First-principles data

Calculations on Be5Te3Se2 (space group C2) with HSE yield a calculated direct band gap of 3.27 eV and a calculated electronic band gap Eg with SOC included of 2.63 eV. Calculations on K3Au3Ga (space group C2/m) with r²SCAN yield a formation enthalpy of -0.3 eV per atom. With r²SCAN, we obtain for TaWB (space group Cmcm) a shear modulus of 193 GPa and a modulus of elasticity of 480 GPa. Calculations on ScCoSi (space group Pnma) with r²SCAN yield a mass density of 5.04 g/cm^3, an energy above the convex hull of competing phases of -58 meV per atom, a cohesive energy (E_coh) of 5.26 eV per atom and a DOS(EF) of 0.33 per eV per atom. Experimentally, AgGaTe2 (I-42d) has a band gap of 1.32 eV. Calculations on silver gallium telluride (AgGaTe2) (space group I-42d) with an optimally tuned hybrid with spin-orbit coupling yield a calculated band gap of 1.2 eV. With r2SCAN+rVV10, we obtain for ZnIn2SeS3 (space group P1) a bulk modulus B0 of 41 GPa. Calculations on Sr4Ca3Co4Sn(PO4)8 (space group P1) with r2SCAN+U yield a cell volume per atom of 13 Å3/atom. Calculations on the point defect Va_Sb in In4Sb3As (space group P-43m) with a hydrogen-like model (on r2SCAN+rVV10's band mass) (remark: a hydrogen-like estimate) yield a HSE06 energy separation between the deepest anion vacancy level and the nearer band edge of 0.00 eV and an EC − ED (HSE06) of 0.00 eV. With r²SCAN, we obtain for ThRhSi3 (space group I4mm) a bulk modulus B0 of 139 GPa. Calculations on the (001) surface of Y4As2O (space group I4/mmm) with r2SCAN+rVV10 yield a surface energy of 1.1 J/m^2. With r²SCAN, we obtain for dibarium nitride (Ba2N) (space group R-3m) a formation enthalpy of -0.6 eV per atom. In experiments on KGdS2 (R-3m), the band gap is 3.76 eV (doped, band edge in photoluminescence excitation). With HSE, we obtain for KGdS2 (space group R-3m) a calculated band gap of 3.3 eV. Calculations on the (1 1 0) facet of Ti2Al (space group I4/mcm) with RPBE yield a ΔE_O (RPBE) of -2.264 eV. With r²SCAN, we obtain for Rb2NpF6 (space group Cmcm) a net spin moment of 0.0 μ_B/atom. With r²SCAN, we obtain for K3YSi2O7 (space group P63/mcm) a bulk modulus B0 of 95 GPa. Calculations on Tl4Nb4O13 (space group R3m) with r²SCAN yield a mass density of 7.69 g/cm^3, an energy above the convex hull of competing phases of 44 meV per atom, a cohesive energy (E_coh) of 5.58 eV per atom and a DOS(EF) of 0.03 per eV per atom. With r2SCAN+rVV10, we obtain for the (101) surface of MgBe2Te3 (space group Cc) (atoms: as cut) an IE (semilocal DFT) of 5.09 eV and an electron affinity at the semilocal level of 2.73 eV. With r2SCAN, against HSE06's band edges, we obtain for the point defect Al_i in La2W2O9 (space group P-1) a min(ET − EV, EC − ET) for the deepest defect level of 1.10 eV. With r²SCAN, we obtain for KZn4P3 (space group R-3m) a calculated direct band gap of 0.97 eV. Calculations on MnZrO3 (space group R-3) with HSE yield a cell volume per atom of 12 Å3/atom. With r2SCAN+rVV10, we obtain for GdSbBr6 (space group C2) a bulk modulus B0 of 12 GPa. Calculations on Ta24W7Bi (space group Fmmm) with r²SCAN yield a formation enthalpy of 0.0 eV per atom. Calculations on the (0001) surface of K3ScV2O8 (space group P-3m1) with r²SCAN (remark: may be polar) yield a surface energy of 0.8 J/m^2. Calculations on K2P2S6 (space group Immm) with r²SCAN yield a net spin moment of 0.0 μ_B/atom.